Relaxed structures from a DFT study of Cr on Bi's site in SrBi2Ta2O9 (Cmc21)

They can include metastable forms and reference structures, such as a clean host or a free molecule. Learned potentials proposed many of the starting structures, and made any amorphous part.

A periodic cell (Bi15CrO72Sr8Ta16, net moment 3 μB), relaxed in HSE06 with forces of up to 0.19 eV/Å left:
112
Lattice="0 0 -11.1166 0 11.1055 -5.5583 12.5713 -2.7764 0" pbc="T T T"
O 10.512 8.361 -15.502
O 1.67 8.319 -15.441
O 6.189 8.574 -15.123
O 8.667 4.529 -14.134
O 3.908 7.356 -14.127
Ta 10.507 4.167 -14.02
O 0.026 6.659 -14.044
Ta 2.086 6.92 -13.998
Sr 0.015 9.736 -14.023
Bi 7.497 6.757 -13.457
Bi 4.947 9.536 -13.451
Bi 4.974 3.851 -13.328
O 1.688 2.721 -12.658
O 10.492 2.705 -12.736
O 2.216 5.444 -12.71
O 10.898 5.505 -12.656
O 10.439 8.261 -12.738
O 1.684 8.268 -12.647
O 6.216 8.182 -12.362
O 6.317 5.368 -12.325
O 6.132 2.496 -12.154
O 8.67 1.007 -11.377
O 0.018 9.974 -11.355
O 0.036 4.399 -11.338
O 8.661 6.529 -11.315
Ta 10.499 6.927 -11.252
O 3.922 9.304 -11.338
Ta 2.077 9.701 -11.251
Sr 12.556 -1.438 -11.235
Ta 10.506 1.362 -11.25
O 3.911 3.483 -11.166
Ta 2.085 4.097 -11.219
Sr 0.004 6.909 -11.234
Bi 7.431 -1.051 -10.695
Bi 5.025 7.162 -10.675
Bi 7.603 4.424 -10.645
Cr 5.148 1.975 -10.444
O 1.982 -0.01 -9.954
O 10.493 2.807 -9.958
O 10.503 8.365 -9.952
O 10.911 0.015 -9.886
O 1.588 2.781 -9.872
O 2.131 5.554 -9.948
O 10.923 5.575 -9.891
O 1.686 8.344 -9.886
O 6.214 0.422 -9.708
O 6.255 8.511 -9.567
O 6.276 3.06 -9.451
O 6.35 5.761 -9.542
O 3.924 1.711 -8.923
O 8.651 -0.957 -8.58
O 8.685 4.569 -8.587
O 0.013 6.662 -8.56
O 3.921 7.292 -8.576
Ta 10.463 -1.375 -8.469
O 0.023 1.141 -8.467
Ta 2.113 1.381 -8.512
Ta 10.514 4.167 -8.465
Ta 2.082 6.932 -8.469
Sr 0 9.718 -8.46
Sr 0.006 4.144 -8.434
Bi 7.441 1.274 -7.972
Bi 7.555 6.815 -7.89
Bi 5.002 9.53 -7.938
Bi 5.032 4.098 -7.848
O 2.191 -0.077 -7.199
O 10.489 2.71 -7.177
O 2.106 5.485 -7.17
O 10.448 8.261 -7.178
O 10.875 -0.048 -7.094
O 1.822 2.711 -7.114
O 10.902 5.491 -7.1
O 1.673 8.26 -7.105
O 6.285 -0.124 -6.85
O 6.2 2.656 -6.762
O 6.331 5.433 -6.788
O 6.224 8.176 -6.797
O 8.647 1.017 -5.769
O 0.027 4.361 -5.794
O 8.665 6.509 -5.779
O 12.552 7.149 -5.804
O 3.9 9.312 -5.798
Sr 0.018 1.387 -5.71
Ta 10.476 1.362 -5.691
O 3.954 3.849 -5.731
Ta 2.096 4.143 -5.674
Sr 0.005 6.892 -5.674
Ta 10.501 6.915 -5.685
Ta 2.066 9.666 -5.686
Bi 7.533 -1.128 -5.158
Bi 4.992 1.627 -5.092
Bi 7.533 4.394 -5.067
Bi 5.003 7.186 -5.119
O 2.095 0.034 -4.397
O 10.526 2.816 -4.396
O 2.077 5.581 -4.372
O 10.91 0.02 -4.329
O 1.696 2.784 -4.328
O 10.918 5.564 -4.316
O 6.3 0.188 -4.042
O 6.323 5.768 -4.002
O 6.222 2.943 -3.901
O 8.665 -0.977 -3.061
O 0.007 1.129 -2.976
O 3.909 1.752 -2.998
Ta 10.483 -1.38 -2.915
Ta 2.063 1.369 -2.897
Sr 0.007 4.15 -2.904
Bi 7.475 1.225 -2.302
O 2.089 -0.087 -1.621
O 10.907 -0.055 -1.543
O 6.318 -0.222 -1.327

A periodic cell (Bi15CrO72Sr8Ta16, charge -1, net moment 4 μB), relaxed in HSE06 with forces of up to 0.15 eV/Å left:
112
Lattice="0 0 -11.1166 0 11.1055 -5.5583 12.5713 -2.7764 0" pbc="T T T"
O 10.465 8.405 -15.536
O 1.662 8.379 -15.431
O 6.26 8.425 -15.117
O 12.541 3.935 -14.125
O 8.641 4.562 -14.125
O 3.897 7.302 -14.144
Ta 10.475 4.191 -14.017
Ta 2.061 6.961 -14.028
Sr -0.001 9.751 -13.999
Bi 7.527 6.736 -13.484
Bi 5.042 9.563 -13.503
Bi 4.996 3.972 -13.402
O 10.485 8.255 -12.75
O 10.473 2.714 -12.748
O 2.003 5.52 -12.733
O 1.662 8.296 -12.652
O 1.694 2.752 -12.637
O 10.876 5.507 -12.635
O 6.291 2.662 -12.398
O 6.246 8.198 -12.354
O 6.291 5.438 -12.343
O 3.922 3.974 -11.411
O 3.895 9.36 -11.363
O 8.626 1.031 -11.322
O 12.55 1.616 -11.286
O 8.647 6.584 -11.348
O 12.55 7.187 -11.308
Sr 0.003 1.41 -11.207
Ta 10.461 1.392 -11.233
Sr 12.567 4.146 -11.223
Ta 2.098 4.172 -11.234
Ta 10.486 6.938 -11.231
Ta 2.067 9.716 -11.243
Cr 5.922 1.436 -10.881
Bi 7.562 4.374 -10.678
Bi 5.024 7.145 -10.71
Bi 7.58 -1.267 -10.625
O 10.448 2.864 -9.967
O 10.472 8.411 -9.966
O 2.095 0.055 -9.922
O 10.85 0.061 -9.856
O 1.747 2.822 -9.852
O 2.061 5.622 -9.939
O 10.883 5.607 -9.861
O 1.661 8.37 -9.871
O 6.373 2.88 -9.55
O 6.293 5.691 -9.586
O 6.228 8.479 -9.563
O 6.322 0.047 -9.508
O 12.538 -1.61 -8.559
O 8.646 -1.07 -8.585
O 8.654 4.601 -8.573
O 3.896 7.359 -8.556
Ta 10.515 -1.377 -8.451
Ta 2.138 1.42 -8.452
O 12.543 3.919 -8.527
Ta 10.49 4.186 -8.452
Sr 12.566 1.401 -8.45
Ta 2.072 6.972 -8.449
Sr 12.566 6.972 -8.443
O 3.922 1.782 -8.305
Bi 5.042 3.823 -8.065
Bi 7.547 1.172 -7.912
Bi 7.514 6.738 -7.905
Bi 5.01 9.551 -7.858
O 2.028 -0.051 -7.166
O 10.43 2.71 -7.192
O 2.077 5.505 -7.168
O 10.464 8.26 -7.202
O 10.857 -0.046 -7.077
O 1.617 2.748 -7.086
O 10.888 5.509 -7.076
O 1.651 8.3 -7.088
O 6.303 -0.149 -6.769
O 6.286 2.632 -6.795
O 6.289 5.406 -6.796
O 6.249 8.214 -6.765
O 8.641 0.992 -5.766
O 12.533 1.651 -5.76
O 3.886 3.734 -5.774
O 8.646 6.586 -5.805
O 12.566 7.216 -5.76
O 3.892 9.307 -5.806
Sr 12.564 -1.397 -5.665
Ta 10.478 1.389 -5.67
Ta 2.075 4.146 -5.691
Sr 12.565 4.157 -5.659
Ta 10.482 6.944 -5.682
Ta 2.071 9.734 -5.671
Bi 4.998 1.608 -5.165
Bi 7.498 4.342 -5.173
Bi 5.022 7.091 -5.15
Bi 7.516 -1.217 -5.127
O 2.062 0.056 -4.383
O 10.437 2.853 -4.405
O 2.071 5.606 -4.395
O 10.88 0.055 -4.297
O 1.642 2.821 -4.308
O 10.872 5.615 -4.307
O 6.294 0.132 -3.988
O 6.278 2.884 -4.041
O 6.302 5.685 -4.021
O 3.897 1.781 -3.059
O 12.558 -1.617 -2.956
O 8.638 -0.999 -3.011
Ta 10.478 -1.364 -2.895
Ta 2.072 1.416 -2.898
Sr 12.562 1.416 -2.873
Bi 7.532 1.216 -2.46
O 2.092 -0.049 -1.614
O 10.859 -0.043 -1.515
O 6.281 -0.037 -1.172

A periodic cell (Bi15CrO72Sr8Ta16, charge +3), relaxed in DD-RSH-CAM with forces of up to 0.17 eV/Å left:
112
Lattice="0 0 -11.1166 0 11.1055 -5.5583 12.5713 -2.7764 0" pbc="T T T"
Bi 7.755 9.341 -16.496
O 10.552 8.362 -15.497
O 1.724 8.338 -15.433
O 6.282 8.54 -15.221
O 3.947 7.321 -14.152
O 8.72 4.593 -14.078
O 0.065 6.689 -14.078
Ta 10.525 4.181 -13.989
Ta 2.07 6.948 -13.996
Sr 0.05 9.759 -14.013
Bi 5.147 4.259 -13.781
Bi 7.647 6.733 -13.437
Bi 5.011 9.427 -13.325
O 10.577 2.728 -12.696
O 2.175 5.497 -12.684
O 10.946 5.523 -12.652
O 10.448 8.28 -12.702
O 1.771 2.745 -12.642
O 1.717 8.293 -12.643
O 6.031 2.587 -12.418
O 6.435 5.325 -12.433
O 6.269 8.098 -12.304
O 8.719 0.961 -11.357
O 8.695 6.438 -11.369
O 3.939 9.367 -11.378
O 0.102 4.391 -11.282
O 12.559 7.164 -11.292
Sr 0.049 1.352 -11.175
Ta 10.5 1.355 -11.221
O 4.012 3.7 -11.184
Ta 1.991 4.17 -11.209
Sr 0.015 6.946 -11.219
Ta 10.595 6.949 -11.234
Ta 2.094 9.709 -11.224
Cr 5.121 2.461 -11.054
O 4.479 1.085 -10.945
Bi 7.802 4.541 -10.716
Bi 5.047 7.088 -10.56
O 2.065 -0.003 -9.862
O 10.956 0.04 -9.879
O 10.543 2.81 -9.94
O 2.137 5.575 -9.917
O 10.908 5.584 -9.882
O 1.714 8.338 -9.883
O 10.481 8.369 -9.922
O 1.757 2.784 -9.847
O 6.108 2.75 -9.807
O 6.432 5.699 -9.631
O 6.246 8.477 -9.524
O 8.677 -1.024 -8.703
O 8.713 4.571 -8.633
O 12.551 -1.608 -8.488
Ta 10.511 -1.365 -8.456
Ta 10.574 4.167 -8.452
O 0.019 6.718 -8.54
O 3.944 7.323 -8.538
Ta 2.13 1.412 -8.415
Sr 0.014 4.162 -8.427
Ta 2.101 6.968 -8.428
Sr 0.056 9.724 -8.431
O 3.888 1.816 -8.158
Bi 7.592 6.612 -7.878
Bi 5.058 9.519 -7.778
Bi 7.681 1.125 -7.707
Bi 4.955 3.793 -7.741
O 10.518 2.742 -7.16
O 2.015 -0.053 -7.112
O 10.859 -0.019 -7.095
O 1.62 2.768 -7.069
O 2.068 5.516 -7.14
O 10.886 5.524 -7.09
O 1.701 8.296 -7.095
O 10.549 8.3 -7.143
O 6.406 -0.254 -6.794
O 6.379 2.606 -6.746
O 6.392 5.335 -6.74
O 6.317 8.115 -6.745
O 8.677 1.063 -5.866
O 3.917 3.786 -5.83
O 3.915 9.207 -5.801
Sr 0.028 1.377 -5.697
Ta 10.568 1.393 -5.653
O 12.566 1.643 -5.735
Ta 2.061 4.14 -5.672
O 8.679 6.691 -5.745
Sr 0.047 6.947 -5.655
Ta 10.56 6.913 -5.652
O 0.042 9.922 -5.746
Ta 2.095 9.727 -5.643
Bi 7.575 4.338 -5.161
Bi 7.542 -1.298 -5.059
Bi 4.939 7.201 -5.103
Bi 5.067 1.489 -5.02
O 10.508 2.813 -4.356
O 2.113 5.564 -4.352
O 2.05 0 -4.346
O 10.895 0.036 -4.324
O 1.695 2.799 -4.314
O 10.927 5.565 -4.316
O 6.39 0.12 -3.978
O 6.223 3.016 -4.045
O 6.308 5.658 -3.96
O 3.924 1.692 -3.133
O 0.016 1.169 -2.981
Ta 10.604 -1.389 -2.876
O 8.723 -0.931 -2.947
Ta 2.117 1.396 -2.885
Sr 0.036 4.175 -2.895
Bi 7.71 0.925 -2.25
O 2.087 -0.048 -1.576
O 10.963 -0.017 -1.529
O 6.571 -0.416 -1.135

A periodic cell (Bi15CrO72Sr8Ta16, charge +1, net moment 2 μB), relaxed in DD-RSH-CAM with forces of up to 0.18 eV/Å left:
112
Lattice="0 0 -11.1166 0 11.1055 -5.5583 12.5713 -2.7764 0" pbc="T T T"
O 10.465 8.406 -15.498
O 1.647 8.4 -15.44
O 6.233 8.372 -15.07
O 12.526 3.976 -14.133
O 8.636 4.594 -14.138
O 3.852 7.288 -14.141
Ta 10.46 4.23 -14.012
Ta 1.999 6.979 -14.027
Sr 12.546 7.016 -14.009
Bi 7.476 6.673 -13.443
Bi 4.927 9.455 -13.37
Bi 5.016 3.883 -13.256
O 1.688 2.816 -12.65
O 10.479 2.8 -12.701
O 1.907 5.566 -12.695
O 10.845 5.566 -12.653
O 1.65 8.339 -12.668
O 10.52 8.328 -12.699
O 6.21 2.404 -12.366
O 6.345 5.303 -12.31
O 6.139 8.096 -12.286
O 3.881 4.047 -11.36
O 3.841 9.441 -11.407
O 12.444 1.607 -11.273
O 8.639 6.649 -11.323
O 12.528 7.176 -11.311
Sr 12.521 -1.324 -11.216
O 8.482 1.369 -11.185
Ta 10.467 1.464 -11.212
Ta 2.069 4.21 -11.225
Sr 12.541 4.19 -11.226
Ta 10.487 6.966 -11.226
Ta 2 9.75 -11.24
Cr 6.709 1.431 -10.95
Bi 7.587 -1.527 -10.586
Bi 7.705 4.486 -10.585
Bi 4.988 7.051 -10.556
O 2.027 0.073 -9.899
O 10.722 0.082 -9.885
O 1.694 2.855 -9.871
O 10.475 2.896 -9.915
O 1.98 5.643 -9.918
O 10.855 5.625 -9.875
O 1.652 8.394 -9.878
O 10.51 8.412 -9.926
O 6.422 0.1 -9.818
O 6.568 2.768 -9.71
O 6.333 5.691 -9.56
O 6.165 8.47 -9.543
O 12.5 -1.535 -8.585
O 8.605 -1.142 -8.562
Sr 12.528 1.44 -8.458
Ta 2.059 1.451 -8.459
O 12.522 3.991 -8.518
O 8.663 4.666 -8.521
O 3.864 7.393 -8.516
Ta 10.483 -1.352 -8.438
Ta 10.515 4.229 -8.418
Ta 2.028 7.018 -8.434
Sr 12.549 7.022 -8.445
O 3.846 1.822 -8.287
Bi 5.013 3.677 -8.01
Bi 7.521 6.676 -7.776
Bi 7.627 1.087 -7.744
Bi 5.025 9.54 -7.725
O 10.439 8.34 -7.158
O 1.934 0.018 -7.142
O 10.811 0.019 -7.112
O 1.553 2.8 -7.104
O 10.456 2.788 -7.147
O 1.993 5.565 -7.148
O 10.889 5.583 -7.083
O 1.617 8.353 -7.095
O 6.316 -0.27 -6.824
O 6.276 2.536 -6.803
O 6.283 5.383 -6.708
O 6.229 8.213 -6.654
O 3.85 3.759 -5.943
O 8.639 1.04 -5.795
O 12.505 1.666 -5.755
O 8.647 6.617 -5.777
O 3.844 9.366 -5.834
Sr 12.535 -1.37 -5.684
Ta 10.5 1.423 -5.652
Ta 2.041 4.166 -5.714
Sr 12.557 4.188 -5.659
Ta 10.49 6.968 -5.66
O 12.536 7.248 -5.749
Ta 2.026 9.771 -5.663
Bi 7.446 -1.425 -5.177
Bi 4.964 1.563 -5.108
Bi 7.46 4.311 -5.112
Bi 4.976 7.02 -5.057
O 1.936 0.072 -4.354
O 10.438 2.846 -4.358
O 2.039 5.6 -4.381
O 10.861 0.079 -4.311
O 1.642 2.84 -4.33
O 10.866 5.625 -4.317
O 6.327 0.106 -4.109
O 6.234 2.846 -4.044
O 6.261 5.655 -3.969
O 8.614 -0.982 -3.151
O 3.855 1.72 -3.09
O 12.491 -1.502 -2.902
Ta 10.476 -1.349 -2.896
Ta 2.034 1.447 -2.894
Sr 12.534 1.441 -2.884
Bi 7.641 1.028 -2.726
O 1.999 0.016 -1.591
O 10.654 0.046 -1.527
O 6.6 -0.086 -1.242

A periodic cell (Bi15CrO72Sr8Ta16, net moment 3 μB), relaxed in DD-RSH-CAM with forces of up to 0.27 eV/Å left:
112
Lattice="0 0 -11.1166 0 11.1055 -5.5583 12.5713 -2.7764 0" pbc="T T T"
O 10.547 8.34 -15.494
O 6.149 8.615 -15.134
O 8.695 4.521 -14.159
O 0.026 6.669 -14.055
O 3.884 7.34 -14.148
Ta 10.528 4.162 -14.028
Ta 2.069 6.918 -14.005
Sr 0.015 9.737 -14.032
Bi 7.492 6.737 -13.397
Bi 4.953 9.529 -13.409
Bi 4.974 3.839 -13.279
O 10.525 2.724 -12.724
O 2.181 5.462 -12.697
O 10.903 5.514 -12.678
O 1.683 8.275 -12.668
O 10.476 8.28 -12.727
O 6.182 8.142 -12.371
O 6.344 5.315 -12.334
O 6.079 2.444 -12.141
O 8.694 1.015 -11.391
O 3.895 9.307 -11.352
O 0.019 9.959 -11.365
Ta 10.524 1.362 -11.255
O 0.034 4.385 -11.345
O 8.689 6.537 -11.337
Ta 10.518 6.924 -11.259
Ta 2.06 9.698 -11.255
Sr 12.557 -1.444 -11.25
O 3.888 3.474 -11.179
Ta 2.062 4.092 -11.222
Sr 0.003 6.905 -11.25
Bi 7.42 -1.036 -10.645
Bi 7.601 4.443 -10.584
Bi 5.03 7.181 -10.63
Cr 5.148 2.004 -10.405
O 1.957 -0.028 -9.944
O 10.916 0.002 -9.908
O 1.582 2.769 -9.892
O 10.526 2.786 -9.948
O 2.098 5.532 -9.937
O 10.93 5.563 -9.911
O 1.676 8.331 -9.906
O 10.535 8.342 -9.941
O 6.241 0.461 -9.712
O 6.391 5.82 -9.551
O 6.214 8.568 -9.578
O 6.26 3.123 -9.437
O 3.895 1.712 -8.935
O 8.679 -0.971 -8.601
O 8.715 4.562 -8.6
O 0.016 6.673 -8.57
O 3.893 7.298 -8.6
Ta 10.481 -1.377 -8.475
O 0.022 1.151 -8.482
Ta 2.096 1.379 -8.519
Ta 10.537 4.165 -8.47
Ta 2.063 6.932 -8.473
Sr 0 9.721 -8.473
Sr 0.008 4.143 -8.447
Bi 7.425 1.267 -7.922
Bi 4.995 9.515 -7.889
Bi 5.033 4.09 -7.8
Bi 7.557 6.801 -7.839
O 2.156 -0.057 -7.185
O 10.531 2.73 -7.166
O 2.075 5.507 -7.158
O 10.483 8.28 -7.167
O 10.887 -0.039 -7.116
O 1.814 2.723 -7.136
O 10.913 5.503 -7.121
O 1.666 8.272 -7.126
O 6.307 -0.161 -6.855
O 6.162 2.62 -6.763
O 6.369 5.398 -6.794
O 6.189 8.136 -6.809
O 8.675 1.023 -5.8
O 0.029 4.345 -5.804
O 8.696 6.513 -5.799
O 12.556 7.136 -5.813
O 3.871 9.309 -5.817
Sr 0.016 1.382 -5.726
Ta 10.495 1.359 -5.7
O 3.926 3.85 -5.742
Ta 2.079 4.14 -5.681
Sr 0.006 6.886 -5.688
Ta 10.525 6.913 -5.69
Ta 2.048 9.666 -5.69
Bi 7.535 -1.105 -5.111
Bi 4.996 7.2 -5.075
Bi 4.993 1.645 -5.037
Bi 7.537 4.401 -5.016
O 2.063 0.013 -4.386
O 10.914 0.007 -4.351
O 10.562 2.793 -4.386
O 2.043 5.557 -4.361
O 1.695 2.769 -4.349
O 10.926 5.552 -4.336
O 1.663 8.308 -4.344
O 6.338 0.24 -4.046
O 6.359 5.811 -4.01
O 6.187 2.99 -3.896
O 8.691 -0.986 -3.083
O 0.007 1.144 -2.984
O 3.885 1.749 -3.009
Ta 10.502 -1.382 -2.923
Ta 2.046 1.368 -2.901
Sr 0.005 4.149 -2.919
Bi 7.47 1.219 -2.246
O 2.053 -0.065 -1.611
O 10.909 -0.045 -1.563
O 1.685 2.733 -1.562
O 6.347 -0.257 -1.327

A periodic cell (Bi15CrO72Sr8Ta16, charge -1, net moment 4 μB), relaxed in DD-RSH-CAM with forces of up to 0.19 eV/Å left:
112
Lattice="0 0 -11.1166 0 11.1055 -5.5583 12.5713 -2.7764 0" pbc="T T T"
O 1.657 8.368 -15.454
O 10.501 8.378 -15.518
O 6.238 8.45 -15.115
O 3.872 7.292 -14.171
O 12.545 3.951 -14.138
O 8.667 4.555 -14.144
Ta 10.491 4.195 -14.024
Ta 2.042 6.959 -14.036
Sr -0.001 9.754 -14.015
Bi 4.997 3.98 -13.36
Bi 7.525 6.725 -13.426
Bi 5.054 9.554 -13.446
O 10.508 2.743 -12.732
O 1.684 2.764 -12.661
O 1.976 5.541 -12.723
O 10.886 5.526 -12.662
O 1.659 8.31 -12.677
O 10.529 8.286 -12.731
O 6.242 2.621 -12.405
O 6.214 8.154 -12.351
O 6.321 5.395 -12.341
O 3.884 3.976 -11.43
O 8.673 6.597 -11.375
O 3.872 9.368 -11.386
O 8.648 1.056 -11.346
O 12.546 1.609 -11.3
O 12.553 7.173 -11.32
Ta 2.049 9.717 -11.252
Sr 12.567 -1.37 -11.228
Ta 10.475 1.394 -11.239
Sr 12.566 4.145 -11.241
Ta 2.062 4.176 -11.239
Ta 10.505 6.939 -11.238
Cr 5.928 1.429 -10.852
Bi 7.587 -1.272 -10.558
Bi 7.565 4.379 -10.606
Bi 5.027 7.157 -10.646
O 2.06 0.037 -9.917
O 10.854 0.046 -9.883
O 1.724 2.81 -9.879
O 10.483 2.841 -9.948
O 2.03 5.606 -9.929
O 10.891 5.595 -9.887
O 1.657 8.36 -9.895
O 10.501 8.384 -9.948
O 6.35 2.918 -9.553
O 6.328 5.738 -9.586
O 6.199 8.523 -9.565
O 6.361 0.056 -9.486
O 12.544 -1.597 -8.575
O 8.673 -1.093 -8.603
O 8.681 4.598 -8.592
O 3.872 7.358 -8.575
Ta 10.542 -1.376 -8.457
Ta 2.118 1.424 -8.464
Sr 12.564 1.41 -8.469
O 12.546 3.939 -8.541
Ta 10.511 4.188 -8.457
Ta 2.055 6.973 -8.458
Sr 12.567 6.978 -8.462
O 3.895 1.793 -8.352
Bi 5.037 3.787 -8.041
Bi 7.542 1.158 -7.859
Bi 7.509 6.72 -7.842
Bi 5.009 9.545 -7.797
O 2.004 -0.027 -7.158
O 10.469 2.74 -7.174
O 2.044 5.527 -7.158
O 10.501 8.29 -7.181
O 10.866 -0.027 -7.106
O 1.608 2.76 -7.11
O 10.898 5.529 -7.102
O 1.646 8.314 -7.111
O 6.338 -0.195 -6.759
O 6.241 2.576 -6.806
O 6.324 5.356 -6.794
O 6.214 8.174 -6.765
O 8.666 1.002 -5.787
O 12.534 1.635 -5.77
O 3.857 3.725 -5.793
O 8.672 6.598 -5.823
O 12.567 7.203 -5.771
O 3.866 9.319 -5.825
Sr 12.564 -1.401 -5.681
Ta 10.496 1.39 -5.675
Ta 2.058 4.144 -5.7
Sr 12.566 4.152 -5.676
Ta 10.5 6.942 -5.687
Ta 2.045 9.733 -5.678
Bi 7.521 -1.205 -5.069
Bi 4.996 1.619 -5.11
Bi 7.501 4.346 -5.128
Bi 5.023 7.094 -5.087
O 2.029 0.037 -4.375
O 10.478 2.826 -4.387
O 2.039 5.585 -4.388
O 10.886 0.04 -4.322
O 1.631 2.81 -4.33
O 10.883 5.6 -4.333
O 6.243 2.925 -4.052
O 6.332 0.173 -3.982
O 6.336 5.718 -4.029
O 3.866 1.772 -3.077
O 12.554 -1.602 -2.968
O 8.661 -1.002 -3.02
Ta 10.496 -1.362 -2.901
Ta 2.048 1.416 -2.909
Sr 12.561 1.423 -2.892
Bi 7.525 1.202 -2.394
O 2.058 -0.027 -1.603
O 10.865 -0.022 -1.542
O 6.295 -0.061 -1.156

A periodic cell (Bi15CrO72Sr8Ta16, charge +3), relaxed in HSE06 with forces of up to 0.38 eV/Å left:
112
Lattice="0 0 -11.1166 0 11.1055 -5.5583 12.5713 -2.7764 0" pbc="T T T"
O 10.5 8.39 -15.501
O 1.742 8.339 -15.418
O 6.289 8.565 -15.201
O 0.064 6.677 -14.067
O 3.976 7.344 -14.113
Ta 10.501 4.177 -13.985
O 8.682 4.596 -14.036
Ta 2.093 6.949 -13.993
Sr 0.052 9.75 -14.009
Bi 7.638 6.719 -13.478
Bi 4.99 9.427 -13.389
O 10.543 2.7 -12.711
O 2.221 5.478 -12.688
O 10.413 8.257 -12.717
O 1.788 2.741 -12.625
O 10.938 5.508 -12.629
O 1.722 8.283 -12.624
O 6.085 2.581 -12.404
O 6.37 5.358 -12.399
O 6.304 8.15 -12.289
O 3.964 9.331 -11.351
O 8.664 0.956 -11.343
O 0.101 4.396 -11.27
O 8.672 6.441 -11.347
O 12.561 7.172 -11.279
Ta 10.453 1.347 -11.222
Sr 0.052 1.353 -11.171
O 4.037 3.684 -11.159
Ta 1.998 4.169 -11.206
Sr 0.01 6.942 -11.207
Ta 10.58 6.944 -11.231
Ta 2.113 9.7 -11.216
Bi 7.735 -1.703 -10.994
Cr 5.156 2.434 -11.019
O 4.493 1.04 -10.943
Bi 7.772 4.505 -10.745
Bi 5.042 7.08 -10.634
O 10.5 2.827 -9.956
O 2.093 0.004 -9.857
O 10.937 0.049 -9.86
O 2.168 5.589 -9.919
O 10.896 5.59 -9.856
O 1.709 8.341 -9.861
O 10.458 8.385 -9.935
O 1.783 2.786 -9.83
O 6.155 2.705 -9.747
O 6.373 5.642 -9.607
O 6.299 8.42 -9.512
O 8.655 -0.952 -8.626
O 8.675 4.558 -8.622
O 12.553 -1.616 -8.48
O 0.011 6.692 -8.516
O 3.966 7.332 -8.533
Ta 10.501 -1.364 -8.448
Ta 2.162 1.406 -8.409
Sr 0.018 4.152 -8.421
Ta 10.548 4.16 -8.448
Ta 2.119 6.968 -8.424
Sr 0.048 9.723 -8.415
O 3.932 1.794 -8.142
Bi 7.581 6.65 -7.957
Bi 5.053 9.529 -7.872
Bi 7.738 1.135 -7.753
Bi 4.977 3.855 -7.779
O 10.456 2.702 -7.178
O 10.509 8.273 -7.155
O 2.054 -0.073 -7.113
O 10.875 -0.034 -7.066
O 1.643 2.76 -7.054
O 2.119 5.497 -7.145
O 10.856 5.501 -7.062
O 1.706 8.291 -7.078
O 6.361 -0.183 -6.815
O 6.339 8.137 -6.756
O 6.423 2.67 -6.733
O 6.328 5.396 -6.746
O 8.665 1.01 -5.836
O 3.957 3.778 -5.803
O 3.938 9.218 -5.812
Sr 0.034 1.373 -5.681
Ta 2.087 4.142 -5.668
O 0 4.444 -5.725
O 8.642 6.691 -5.739
O 0.03 9.927 -5.732
Ta 10.562 1.389 -5.646
Ta 10.527 6.918 -5.649
Sr 0.042 6.963 -5.641
Ta 2.121 9.73 -5.645
Bi 7.576 4.34 -5.22
Bi 4.968 7.192 -5.157
Bi 7.547 -1.307 -5.148
Bi 5.082 1.512 -5.122
O 10.465 2.836 -4.37
O 2.162 5.577 -4.352
O 2.094 0.013 -4.346
O 10.901 0.045 -4.297
O 1.7 2.805 -4.302
O 10.899 5.575 -4.288
O 6.346 0.081 -3.992
O 6.293 2.972 -4.038
O 6.292 5.664 -3.975
O 3.958 1.742 -3.13
O 8.707 -0.949 -2.961
O 0.021 1.159 -2.964
Ta 10.586 -1.392 -2.876
Ta 2.15 1.4 -2.885
Sr 0.036 4.167 -2.879
Bi 5.131 4.207 -2.684
Bi 7.677 0.962 -2.331
O 2.12 -0.055 -1.58
O 10.946 -0.034 -1.503
O 6.521 -0.375 -1.172
